crystal & symmetry & system & method & remark & result & observed \\
\hline
IrSbS & Pmn21 & - & GGA-PBE & - & V/N 19.9 Å³ per atom & IrSbS (Pca21): volume = 18.23 Å³/atom (diffraction) \\
SrAl$_{2}$ZrO$_{6}$ & No. 123 & - & r2SCAN+rVV10 & - & average electron effective mass 0.64 m_e & - \\
ordered Ga$_{0.5}$Al$_{1.5}$O$_{3}$ & No. 146 & - & GGA-PBEsol & - & average electron effective mass 0.38 m_e & - \\
hcp Co & P63/mmc & - & MS2 & - & total magnetic moment per atom 1.72 μB per atom & saturation moment per atom = 1.72 μB (extrapolated to 0 K) \\
W & Im-3m & -0.5% biaxial strain in the (110) plane & GFN1-xTB (tight binding) & - & V/N 17.0 Å³ per atom & unstrained W (Im-3m): volume = 15.85 Å³/atom (298 K, diffraction) \\
zinc-blende AlP & F-43m & - & GFN1-xTB (tight binding) & - & V/N 21.5 Å³ per atom & - \\
1T-palladium ditelluride & - & ε$_{biax}$ = -1% in the (0001) plane & GGA-PBE & - & V/N 25.8 Å³ per atom & unstrained PdTe2 (P-3m1): volume = 23.90 Å³/atom (113 K, diffraction) \\
AlCl3 & - & sheet & HSE06@PBE & - & VBM depth below vacuum 8.91 eV & - \\
AlB2-type VB2 & P6/mmm & - & LAK & - & electronic DOS in a window of about ±0.2 eV centered on the Fermi energy 0.388 states/eV per atom; average electron speed at the Fermi level 5.076 10⁵ m/s & - \\
MnCoAl$_{2}$ & No. 123 & - & rVV10 & - & electronic DOS in a window of about ±0.2 eV centered on the Fermi energy 0.647 states/eV per atom; average electron speed at the Fermi level 3.194 10⁵ m/s; spin polarisation in the vicinity of the Fermi level -62.22 %; maximum atom-resolved spin moment 1.510 μB & - \\
WPtS$_{2}$Se$_{2}$ & No. 44 & - & MACE-MPA-0 (machine-learned potential) & - & E$_{form}$ -0.37 eV per atom & - \\
AlIn2GaO6 & R3 & -4.5% biaxial strain in the (0001) plane, other dimensions held & GGA-PBE & - & energy relative to the unstrained structure 74.02 meV/atom; ⟨σ$_{∥}$⟩ (tension positive) -25.93 GPa & - \\
anatase titania & - & uniaxial [110] strain of +1%, laterally clamped & GGA-PBEsol & - & energy relative to the unstrained structure 1.106 meV/atom; applied uniaxial stress (σ > 0 for tension) 3.082 GPa & - \\
Hg$_{4}$GaVO$_{8}$ & No. 22 & [001]–[010] shear strain: +3.6% & PBE+D3(BJ) & doubtful: the differences between the cells may be largely numerical noise or rounding & reciprocal of the direction-averaged inverse hole effective mass 3.134 m_e & - \\
ordered Sn$_{0.25}$Si$_{0.75}$ & No. 42 & ε$_{biax}$ = +0.75% in the (010) plane & SevenNet-l3i5 (machine-learned potential) & - & frequency of the lowest Γ-point optical mode (negative values denote imaginary frequencies) 135.1 1/cm & - \\
SnSi4Ge5 & I-4 & -1.6% uniaxial strain along [001] & GLLB-SC & - & theoretical band gap 0.68 eV & - \\
MnCoPd$_{3}$Pt$_{3}$ & No. 115 & - & r²SCAN & - & total magnetic moment per atom 1.01 μB per atom & - \\
NiMo$_{3}$ & No. 166 & - & GGA-PBE & - & E$_{form}$ 0.21 eV per atom & - \\
VTiC$_{2}$ & No. 123 & - & GGA-PBEsol & - & E$_{form}$ -0.76 eV per atom & - \\
W$_{4}$CoNi & No. 166 & - & EAM (force field) & doubtful: it relaxed to a cell whose proportions differ from the given one's by over 8% & V/N 17.0 Å³ per atom & - \\
Pd5NiSi3 & Amm2 & - & MACE-MPA-0 (machine-learned potential) & without LO-TO splitting & highest Γ-point phonon frequency 379 1/cm & - \\
Ge2Sb2SeSTe3 & Cm & at 8 GPa & r²SCAN & - & first-shell S bond distance (max.) 2.567 angstrom; dilatation ΔV/V -17.09 % & - \\
LaGa2 & P6/mmm & - & GGA-PBEsol & - & V/N 23.0 Å³ per atom & volume = 23.71 Å³/atom (diffraction) \\
CrN (chromium mononitride) & No. 139 & - & GGA-PBEsol & - & V/N 8.4 Å³ per atom & CrN (Fm-3m): volume = 8.92 Å³/atom (diffraction) \\
CuPt-ordered GaP$_{0.5}$As$_{0.5}$ & - & - & PET-OMAD-S (machine-learned potential) & - & V/N 21.4 Å³ per atom & - \\
SnGeTe2 & Cm & -1.5% biaxial strain in the (100) plane & DFT-LDA & - & V/N 27.6 Å³ per atom & - \\
YCd$_{3}$ & No. 225 & under an applied pressure of 4 GPa & GGA-PBEsol & without LO-TO splitting & highest Γ-point phonon frequency 177 1/cm & - \\
NaLaTi$_{2}$O$_{6}$ (sodium lanthanum titanate) & No. 121 & -2.25% axial strain in the [001] direction & GGA-PBEsol & - & lattice constant a 5.443 angstrom; lattice parameter c 7.621 angstrom; crystal density 5.202 g cm⁻³; mean distance to the closest neighbouring atom 2.039 angstrom; minimum first-shell distance around Ti 1.905 angstrom; first-shell Ti bond distance (max.) 1.956 angstrom & - \\
marcasite-type ruthenium diphosphide & No. 58 & - & r²SCAN & - & V/N 14.6 Å³ per atom & volume = 14.42 Å³/atom (diffraction) \\
ordered InSe$_{0.75}$S$_{0.25}$ & No. 6 & - & PBE+D3(BJ) & - & lattice constant a 6.916 angstrom; b 3.996 angstrom; lattice parameter c 8.544 angstrom; crystal density 5.317 g cm⁻³; mean distance to the closest neighbouring atom 2.613 angstrom; conventional-cell β 105.6 deg & - \\
B$_{2}$NAs & No. 115 & ε$_{biax}$ = -1% in the (110) plane & r²SCAN & doubtful: differences from other cells or methods may come from unequal k-meshes, smearings or other settings; without LO-TO splitting & highest Γ-point phonon frequency 874 1/cm & - \\
ordered TiSe$_{1.5}$Te$_{0.5}$ & No. 156 & - & PBE+rVV10L & - & E$_{form}$ -0.90 eV per atom & - \\